{"compound": "PbSnSeTe(100) surface", "space_group": "P4/nmm, no. 129", "system": "4.4 Å slab", "method": "LAK", "electron affinity [eV]": 3.41}
{"compound": "Fe2P-type Pt2Ge(10-10) surface", "system": "11.9 Å slab", "method": "SevenNet-l3i5 (machine-learned potential)", "surface energy γ [J m⁻²]": 0.98}
{"compound": "niobium monophosphide(11-20) surface", "space_group": "P-6m2, no. 187", "system": "8.2 Å slab", "method": "GGA-PBEsol", "calculated electronic band gap [eV]": 0.00, "experimental value": "bulk NbP (I41md): band gap 0 eV (a metal, no gap)"}
{"compound": "BiSbSeTe2", "space_group": "R3m", "system": "sheet, 3 layers", "method": "HSE06@PBE", "remark": "doubtful", "ionization potential [eV]": 5.00}
{"compound": "ordered Hg0.5Zn0.5Te", "space_group": "R3m, no. 160", "system": "+2.4% biaxial epitaxial strain on (0001), i.e. {111} referred to the cubic parent cell", "method": "GGA-PBEsol", "a-axis length [Å]": 4.554, "lattice parameter c [Å]": 21.47}
{"compound": "ordered Hf0.75Zr0.25O2", "space_group": "Pmm2, no. 25", "system": "substitutional tantalum impurity at the hafnium site (Ta(Hf)) (site 2 of 2), 1 out of 6", "method": "GGA-PBE", "calculated largest gap near EF [eV]": 3.942, "calculated E_LUMO − E_HOMO [eV]": 0.000}
{"compound": "TiCs2Cl3Br3(11-20) surface", "space_group": "R3m, no. 160", "system": "14.8 Å slab", "method": "GGA-PBE", "electron affinity [eV]": 4.73}
{"compound": "ZrHf2S6", "system": "2D sheet", "method": "HSE06@PBE", "electron affinity [eV]": 4.74}
{"compound": "ScGeSbTe4", "space_group": "R3m, no. 160", "method": "RPBE", "remark": "doubtful: it includes the strain energy of another functional's geometry", "ΔHf [eV per atom]": -0.27}
{"compound": "Cu2AgPt", "space_group": "Pmm2, no. 25", "system": "substitutional manganese impurity at the copper site (Mn(Cu)) (next to 2 Ag, 6 Cu and 4 Pt), dopant: Mn, 25%", "method": "r²SCAN", "electronic DOS in a window of about ±0.4 eV centered on the Fermi energy [states/eV per atom]": 0.316, "spin polarisation in the vicinity of the Fermi level [%]": -5.38, "total magnetization of the cell [μB]": 4.484, "maximum site-projected spin moment [μB]": 4.080}
{"compound": "Cr2Ti3N5", "space_group": "C2/m, no. 12", "method": "PET-OMat-S (machine-learned potential)", "cell volume per atom [A^3/atom]": 9.2}
{"compound": "In7AlN8", "space_group": "P-42m", "method": "GFN1-xTB (tight binding)", "C44 [GPa]": 39.07, "Poisson's ratio (Voigt–Reuss–Hill average)": 0.318, "hardness (Vickers, empirical estimate) [GPa]": 4.944}
{"compound": "BiSbTe3", "space_group": "R3m, no. 160", "system": "2D sheet, 1 layer thick", "method": "r2SCAN+D4", "calculated direct band gap [eV]": 1.191}
{"compound": "LuYN2(110) surface", "space_group": "P4/mmm, no. 123", "system": "7.1 Å slab", "method": "LDA", "nearest-neighbor distance averaged over all atoms [Å]": 2.298, "slab thickness between the outermost nuclei [Å]": 4.728, "shortest interatomic contact [Å]": 2.254}
{"compound": "PtSeTe(11-20) surface", "space_group": "P3m1, no. 156", "system": "7.8 Å slab", "method": "GGA-PBE", "nearest-neighbor distance averaged over all atoms [Å]": 2.538, "slab thickness between the outermost nuclei [Å]": 6.199, "shortest interatomic contact [Å]": 2.447}
{"compound": "Cu2Mg", "space_group": "R-3m, no. 166", "system": "at a (111) biaxial strain of -1.5%", "method": "GGA-PBEsol", "electronic DOS in a window of about ±0.4 eV centered on the Fermi energy [states/eV per atom]": 0.374}
{"compound": "TaMoS2Se2", "space_group": "P3m1, no. 156", "method": "rev-vdW-DF2", "electronic DOS in a window of about ±0.4 eV centered on the Fermi energy [states/eV per atom]": 0.357}
{"compound": "Sc3In2GaN6", "space_group": "C2/m", "method": "GGA-PBE", "shortest interatomic contact [Å]": 2.162}
{"compound": "Al3BN4", "space_group": "Cmc2_1, no. 36", "system": "neutral boron vacancy (V(B)), 32-site supercell", "method": "GGA-PBE", "remark": "doubtful: the moment doesn't fit the electron count, so bands are partly filled on this k-mesh", "total magnetization of the cell [μB]": 2.5, "maximum site-projected spin moment [μB]": 0.393}
{"compound": "SnGeTeSe3", "system": "2D sheet", "method": "GGA-PBEsol", "remark": "doubtful", "vacuum work function [eV]": 5.48}
{"compound": "CdZnO2", "space_group": "Pmn21", "system": "In substituting for Cd, 12.5% In", "method": "r²SCAN", "calculated largest gap near EF [eV]": 0.478, "calculated E_LUMO − E_HOMO [eV]": 0.000}
{"compound": "vacancy-ordered double perovskite cesium hexachlorostannate(IV)", "system": "(111) face, 18.6 Å slab", "method": "HSE06@PBE", "calculated electronic band gap [eV]": 4.04, "experimental value": "bulk Cs2SnCl6 (vacancy-ordered double perovskite, Fm-3m): band gap 3.9 eV"}
{"compound": "ordered RuCl1.5Br1.5", "space_group": "Amm2, no. 38", "system": "neutral bromine vacancy (V(Br)) (site 2 of 2), relative to the pure elements, supercell of 32 atoms", "method": "MACE-MPA-0 (machine-learned potential)", "remark": "doubtful: it includes the strain energy of another functional's geometry", "defect formation energy [eV]": 2.14}
{"compound": "PtPdSTe", "space_group": "R3m, no. 160", "system": "2D sheet, 4-layer slab", "method": "r2SCAN+D3(BJ)", "nearest-neighbor distance averaged over all atoms [Å]": 2.467, "height difference Δz between the highest and lowest atoms [Å]": 22.73, "average layer-to-layer distance [Å]": 6.326}
{"compound": "MoW2Te3SSe2", "system": "2D sheet", "method": "r²SCAN", "remark": "doubtful", "electron affinity [eV]": 3.61}
{"compound": "TiO2-II", "space_group": "Pbcn", "system": "(001) surface, 7.4 Å film", "method": "GGA-PBE", "nearest-neighbor distance averaged over all atoms [Å]": 1.857, "slab thickness between the outermost nuclei [Å]": 6.452, "shortest interatomic contact [Å]": 1.792}
{"compound": "HfRb2I3Cl3", "space_group": "Fmm2, no. 42", "method": "GGA-PBE", "remark": "doubtful", "me* [m₀]": 1.49}
{"compound": "lithium fluoride(001) surface", "space_group": "Fm-3m, no. 225", "system": "5.9 Å slab", "method": "LDA", "surface energy γ [J m⁻²]": 0.49, "experimental value": "LiF (Fm-3m): surface energy 0.34 J/m² (single crystal, solid-vapour)"}
{"compound": "Cd2ZnSeTe2", "space_group": "Imm2", "system": "(010) surface, 8.7 Å film", "method": "GGA-PBE", "ionization potential [eV]": 5.12}
{"compound": "CuY", "system": "(110) slab, film thickness ~7 Å", "method": "rSCAN", "vacuum work function [eV]": 3.37}
{"compound": "TiSn2SiO8", "space_group": "Immm, no. 71", "method": "HSE", "remark": "doubtful: it includes the strain energy of another functional's geometry", "mixing enthalpy with respect to Cmmm SnSiO4 and Cmmm SnTiO4 [meV/atom]": 17.57}
{"compound": "ZnCu2(100) surface", "space_group": "C2/m, no. 12", "system": "3.9 Å slab", "method": "GGA-PBE", "vacuum work function [eV]": 4.04}